| compound | symmetry | theory | result | measured |
|---|---|---|---|---|
| CdSe2O5 | C2/c, no. 15 | PBE | theoretical direct gap E_g^dir 3.20 eV | - |
| Hf2As3PS4 | R3m, no. 160 | HSE06 | theoretical direct gap E_g^dir 1.45 eV | - |
| CdCaO2 | P6_3/mmc, no. 194 | r²SCANh | theoretical direct gap E_g^dir 3.35 eV; density ρ 5.76 g/cc | Cd0.5Ca0.5O (alloy, Fm-3m): optical gap 2.83 eV |
| CsAs3O4Cl2 | P1 | r²SCANh | theoretical direct gap E_g^dir 4.55 eV; density ρ 3.27 g/cc | - |
| B5PS4 | P3m1, no. 156 | HSE06 | theoretical direct gap E_g^dir 3.54 eV; density ρ 2.39 g/cc | - |
| ScCuBaTe2S | Cmcm, no. 63 | HSE06 | theoretical direct gap E_g^dir 1.53 eV | - |
| CaGaGeH | P3m1 | PBE | theoretical direct gap E_g^dir 0.81 eV | - |
| YBaAgTe3 | Cmcm, no. 63 | HSE06 | theoretical direct gap E_g^dir 1.70 eV | - |